Computed values

When alpha-pentatantalum trisilicide is calculated with r²SCAN, the total magnetic moment per atom is 0.00 Bohr magnetons per atom.

When cubic Ta-Nb-Re compound TaNbRe₂ (space group #225) is calculated with r²SCAN, the theoretical density is 16.55 g/cm^3, the signed distance to the hull of all other phases (positive above) is 1 meV/atom, the atomisation energy per atom is 7.80 eV atom⁻¹ and the density of states at the Fermi energy is 0.23 per eV per atom.

We ran r²SCAN's bands fitted to HSE06's (with spin-orbit coupling) on tetragonal AgZn₂GaTe₄ (silver zinc gallium telluride) (space group #121) (temperature: 600, bands: hse06, carriers: holes, doping: 19) and found that its band gap used in the calculation (HSE06 with spin-orbit coupling) is 1.42 eV.

When RbInSb4 (space group C2) is calculated with r²SCAN+rVV10, the average volume per atom is 38.0 Å³ per atom.

When cubic Ba₂TaNbO₆ (barium tantalum niobium oxide) (space group #225) is calculated with r²SCAN (remark: the magnetic order is undecided), the maximum atomic magnetic moment μ_max is 0.52 μ_B, the magnetisation μ_0M is 0.00 T, the Fermi-level spin polarization magnitude is 0.00 % and the energy gain of the FM state over the most stable alternative spin configuration is -1 meV per magnetic atom.

We ran r²SCAN+U on CoTiNb2O8 (space group C2) and found that its min ω_opt(Γ) is 79 cm-1.

When tetragonal Mg₂HgCdS₄ (magnesium mercury cadmium sulfide) (space group #111) (temperature: 300) is calculated with Boltzmann equation in r²SCAN, the isotropic average of the lattice thermal conductivity tensor at 300 K (Boltzmann transport, r2SCAN meta-GGA) is 3.78 W/(m·K), the lattice thermal conductivity along the least conductive direction at 300 K (r2SCAN) is 2.40 W/(m·K), the lattice thermal conductivity anisotropy κ_max/κ_min at 300 K (r2SCAN) is 1.9, the mode-averaged phonon linewidth normalized by frequency at 300 K with the r2SCAN meta-GGA is 2.2 % and the Wigner coherence term as a fraction of the total lattice thermal conductivity at 300 K (r2SCAN, Boltzmann transport) is 3.44 %.

When monoclinic Pd₂Ga₂O₇ (palladium gallium oxide) (space group #12) is calculated with r²SCAN, the total magnetic moment per atom is 0.00 Bohr magnetons per atom.

We ran Boltzmann equation in r²SCAN+rVV10 on tetragonal ZnBeSe₂ (zinc beryllium selenide) (space group #122) (temperature: 300) and found that its isotropic average of the lattice thermal conductivity tensor at 300 K (Boltzmann transport, r2SCAN meta-GGA) is 18.53 W/(m·K), its lowest directional κ_L at 300 K (r2SCAN+vdW) is 18.2 W/(m·K), its lattice thermal conductivity anisotropy ratio κ_max/κ_min at 300 K (BTE, r2SCAN) is 1.03, its average phonon linewidth-to-frequency ratio at 300 K from the Boltzmann transport equation with r2SCAN is 0.50 % and its Wigner coherence term as a fraction of the total lattice thermal conductivity at 300 K (r2SCAN, Boltzmann transport) is 1.00 %.

When rhombohedral bismuth iron oxide (space group #161) is calculated with r²SCAN+U, the average volume per atom is 12.5 Å³ per atom. Experiment gives BiFeO3 (R3c) a volume of 12.46 Å³/atom (298 K, diffraction).

When orthorhombic TiTaB₂ (titanium tantalum boride) (space group #38) is calculated with r²SCAN, the shear modulus of elasticity is 213 GPa and the elastic modulus is 501 GPa.

When Ge3Te2Cl6 (space group P-3) is calculated with r²SCAN+rVV10, the shear modulus of elasticity is 4 GPa and the elastic modulus is 10 GPa.

When monoclinic LiCu₃Hf₂O₆ (lithium copper hafnium oxide) (space group #12) is calculated with r²SCAN+U, the average volume per atom is 12.8 Å³ per atom.

When monoclinic Rb₆PdGe₄Cl₂₄ (112̄) (space group #12) is calculated with r²SCAN, the specific surface energy is 0.08 J/m².

When rhombohedral LiBeAlO₃ (lithium beryllium aluminum oxide) (space group #160) (temperature: 300, grain: 20) is calculated with Boltzmann equation in r²SCAN, the isotropic average of the lattice thermal conductivity tensor at 300 K (Boltzmann transport, r2SCAN meta-GGA) is 29.26 W/(m·K), the 300 K lattice thermal conductivity (LTC) in the lowest-κ direction from r2SCAN Boltzmann transport calculations is 9.88 W/(m·K), the lattice thermal conductivity anisotropy ratio κ_max/κ_min at 300 K (BTE, r2SCAN) is 3.94, the average phonon linewidth-to-frequency ratio at 300 K from the Boltzmann transport equation with r2SCAN is 0.89 %, the Wigner coherence term as a fraction of the total lattice thermal conductivity at 300 K (r2SCAN, Boltzmann transport) is 1.15 % and the direction-averaged κ_L (r2SCAN, 300 K, 20 nm grains) is 14.4 W/(m·K).

When orthorhombic HfSiOTe₃ (space group #65) is calculated with r²SCAN, the average volume per atom is 27.9 Å³ per atom.

When the (201) facet of orthorhombic RuOsSi₄ (ruthenium osmium silicide) (space group #64) is calculated with r²SCAN (remark: may be polar), the specific surface energy is 2.08 J/m².

We ran r²SCAN+rVV10 on In3Ir5S12 (space group Cc) and found that its calculated electronic band gap is 0.74 eV.

When the (101̄2) facet of trigonal CrTiNbO₆ (chromium titanium niobium oxide) (space group #143) is calculated with r²SCAN, the specific surface energy is 1.28 J/m².

When Au4Cd3Zn (space group P-3m1) is calculated with r²SCAN, the average volume per atom is 19.4 Å³ per atom.

When monoclinic Tl₂PbVO₄ (thallium lead vanadium oxide) (space group #11) is calculated with r²SCAN+U, the theoretical density is 6.97 g/cm^3 and the signed distance to the hull of all other phases (positive above) is 70 meV/atom.

We ran HSE on rhombohedral CoScO₃ (cobalt scandium oxide) (space group #161) and found that its calculated electronic band gap is 3.50 eV.

We ran r²SCAN, harmonic on PrNiPbH2 (space group P63/mmc) and found that its upper limit of the r2SCAN phonon spectrum is 1526 cm-1, its lowest phonon frequency at cell-doubling wave vectors from r2SCAN (negative values denote imaginary modes) is 45 cm-1, its ratio of the frequencies just above and just below the lowest phonon gap in r2SCAN (1 for a gapless spectrum) is 1.34, its single-axis r.m.s. atomic displacement √⟨u²⟩ of Ni at T = 0 K (r2SCAN meta-GGA) is 0.0446 Å, its nickel phonon band centre ω_av (r2SCAN) is 178 cm-1 and its Ni-sublattice mean force constant at the r2SCAN level is 166 N/m.

We ran r²SCAN on orthorhombic MgSb₂Se₄ (103) (space group #62) and found that its specific surface energy is 0.26 J/m².

When orthorhombic Mg₂Ni₂H₃ (magnesium nickel hydride) (space group #65) is calculated with GGA-PBEsol, the average volume per atom is 8.7 Å³ per atom.

When TlBiSb (space group P-6m2) is calculated with r²SCAN+rVV10, the total magnetic moment per atom is 0.00 Bohr magnetons per atom.

We ran r²SCAN on hexagonal V₂CAs (space group #194) (spin-orbit: if heavy) and found that its r2SCAN resistivity of a square wire of width 8 nm at 300 K, including any spin-orbit correction is 32.5 micro-ohm cm.

We ran r²SCAN+U on orthorhombic TaW₅O₁₈(NO₂) (space group #35) and found that its total magnetic moment per atom is 0.00 Bohr magnetons per atom.

We ran G0W0 from r²SCAN on trigonal Cu₃Se₄ (copper selenide) (space group #164) (start: r²SCAN) and found that its excited-electron lifetime at 2 eV from one-shot GW is 2.2 fs, its inelastic mean free path of electrons at 2 eV from one-shot GW is 1.1 nm, its quasihole lifetime at 2 eV from one-shot GW is 3.7 fs, its G0W0 hole inelastic mean free path at 2 eV is 0.9 nm and its inelastic mean free path of electrons at 5 eV from one-shot GW is 1.9 nm.

When rhombohedral Pb₂TeI₂ (space group #166) (wavelength: 630, thickness: 500, diameter: 5, bias: 0, gap: HSE06, bands: semilocal) is calculated with a photodiode's simulation (drift-diffusion, with HSE06's gap and AMSET on r²SCAN's bands), the photodiode cut-off frequency is 10.51 GHz, the QE at 630 nm is 100 %, the bandwidth-efficiency product (BEP) is 10.51 GHz and the J_sat is 2265.1 A/cm².

When tetragonal In₂AsP (space group #115) (temperature: 300) is calculated with HSE, the component of the lattice thermal conductivity tensor along c at 300 K (DFT-HSE06, BTE) is 45.41 W/(m·K).

We ran r²SCAN on monoclinic Gd₂Y₂O₄TeF₂ (space group #14) and found that its total magnetic moment per atom is 0.00 Bohr magnetons per atom.